{"formula": "Cd₄Hg₂SSe₅", "sg": "P3m1, no. 156", "case": "(112̄0) biaxial strain, ε∥ = +1.6%, ε⊥ = 0", "xc": "Stillinger-Weber (force field)", "energy relative to the unstrained cell [meV/atom]": 5.567, "mean in-plane stress, positive in tension [GPa]": 1.968}
{"formula": "Pd₃P₂S₈", "sg": "P3̄m1, no. 164", "case": "biaxially strained by -0.5% in the (0001) plane", "xc": "PBE+D3(BJ)", "volume [Å³/atom]": 22, "observed": "unstrained Pd3P2S8 (P-3m1): volume = 22.54 Å³/atom (diffraction)"}
{"formula": "Fe₃CoPdAu", "sg": "Amm2, no. 38", "xc": "PET-OMat-S (machine-learned potential)", "remark": "without LO-TO splitting", "highest zone-center phonon frequency [cm-1]": 244}
{"formula": "tetragonal Sr₃Ru₂O₇", "case": "biaxially strained by -0.75% in the (100) plane", "xc": "GGA-PBE", "density of states within about 0.4 eV of the Fermi level [states/eV per atom]": 0.397, "spin polarisation near the Fermi level [%]": -26.09, "largest spin moment on one atom [μB]": 1.353, "energy relative to the unstrained cell [meV/atom]": 1.704, "mean in-plane stress, positive in tension [GPa]": -2.461}
{"formula": "Ba3HfZr2O9", "sg": "P4/mmm", "case": "on the lattice of Ba3HfTi2O9", "xc": "vdW-DF", "theoretical smallest direct gap [eV]": 3.590}
{"formula": "B33 CuZr", "xc": "r2SCAN meta-GGA", "volume [Å³/atom]": 17}
{"formula": "Co₂AlPb₂", "sg": "P3̄m1, no. 164", "case": "biaxially strained by +1% in the (0001) plane", "xc": "DFT-LDA", "volume [Å³/atom]": 18}
{"formula": "MgZn₃O₄", "sg": "P3m1, no. 156", "case": "biaxially strained by +2.4% in the (112̄0) plane", "xc": "r2SCAN meta-GGA", "lowest optical phonon at the zone centre (negative if imaginary) [cm⁻¹]": 71.35}
{"formula": "Hf₄Ti₂SiGeO₁₆", "sg": "P4̄m2, no. 115", "xc": "GGA-PBEsol", "volume [Å³/atom]": 12}
{"formula": "rock-salt AlAs", "sg": "Fm3̄m, no. 225", "xc": "GGA-PBE", "volume [Å³/atom]": 19, "observed": "AlAs (F-43m): volume = 22.67 Å³/atom (diffraction)"}
{"formula": "Sb₄SeTe₅", "sg": "Cm, no. 8", "case": "P = 2 GPa", "xc": "r2SCAN+D3(BJ)", "longest distance from Sb to its first shell of neighbours [Å]": 3.251, "change in volume [%]": -7.525}
{"formula": "AlIn2GaS6", "sg": "R3", "xc": "GGA-PBEsol", "density [g/cm³]": 4.404, "mean distance to the nearest neighbour [Å]": 2.418, "lattice constant a [Å]": 6.328, "lattice constant c [Å]": 16.92, "mean distance from the S site to its 4 nearest neighbours [Å]": 2.534}
{"formula": "SnSi₃Ge₄", "sg": "R3m, no. 160", "case": "biaxially strained by -3.6% in the (101̄0) plane", "xc": "GGA-PBEsol", "theoretical band gap [eV]": 0.0}
{"formula": "Ag₄TeO₅", "sg": "P1̄, no. 2", "case": "(010) biaxial strain, ε∥ = +2%, ε⊥ = 0", "xc": "SevenNet-l3i5 (machine-learned potential)", "energy relative to the unstrained cell [meV/atom]": 4.318, "mean in-plane stress, positive in tension [GPa]": 2.203}
{"formula": "SiO2", "sg": "P3121", "case": "+3.6% biaxial strain in the (0001) plane", "xc": "GGA-PBEsol", "volume [Å³/atom]": 14, "observed": "unstrained SiO2 (P3121): volume = 12.62 Å³/atom (diffraction)"}
{"formula": "RhCuAl₂", "sg": "P4mm, no. 99", "xc": "BLYP", "formation energy [eV/atom]": -0.5}
{"formula": "Sr₃Ti₂SnO₉", "sg": "P4/mmm, no. 123", "case": "biaxially strained by +4.5% in the (001) plane", "xc": "GGA-PBE", "remark": "doubtful", "hole mass (harmonic mean over directions) [m_e]": 1.311, "energy relative to the unstrained cell [meV/atom]": 45.72}
{"formula": "HfTaVSi6", "sg": "P2", "xc": "GGA-PBEsol", "lattice constant a [Å]": 4.723, "lattice constant b [Å]": 6.566, "lattice constant c [Å]": 4.764, "density [g/cm³]": 7.474, "mean distance to the nearest neighbour [Å]": 2.540, "β of the conventional cell [°]": 119.5}
{"formula": "InCu₃O₂", "sg": "R3̄m, no. 166", "xc": "MACE-MPA-0 (machine-learned potential)", "remark": "doubtful: it relaxed to a cell whose proportions differ from the given one's by over 8%", "volume [Å³/atom]": 16}
{"formula": "Sn₅SSe₄", "sg": "R3̄m, no. 166", "case": "biaxially strained by +1% in the (0001) plane", "xc": "GGA-PBEsol", "volume [Å³/atom]": 26}
{"formula": "Ti₂NbN₃", "sg": "Immm, no. 71", "case": "[100] axis strained uniaxially by -0.75%", "xc": "GGA-PBE", "lattice constant a [Å]": 3.018, "lattice constant b [Å]": 4.315, "lattice constant c [Å]": 9.194, "density [g/cm³]": 6.399, "mean distance to the nearest neighbour [Å]": 2.125, "shortest distance from Ti to its first shell of neighbours [Å]": 2.113}
{"formula": "willemite-II Si₃N₄", "xc": "PBE0", "theoretical band gap [eV]": 6.3, "observed": "Si3N4 (amorphous): band gap = 4.8 eV (photoelectron spectroscopy)"}
{"formula": "HfGeO4", "sg": "Cmmm", "xc": "PBE+U", "volume [Å³/atom]": 11, "observed": "HfGeO4 (I41/a): volume = 10.34 Å³/atom (diffraction)"}
{"formula": "Ce₃Ga", "sg": "Pm3̄m, no. 221", "case": "P = 1.5 GPa", "xc": "DFT-LDA", "lowest optical phonon at the zone centre (negative if imaginary) [cm⁻¹]": 41.81}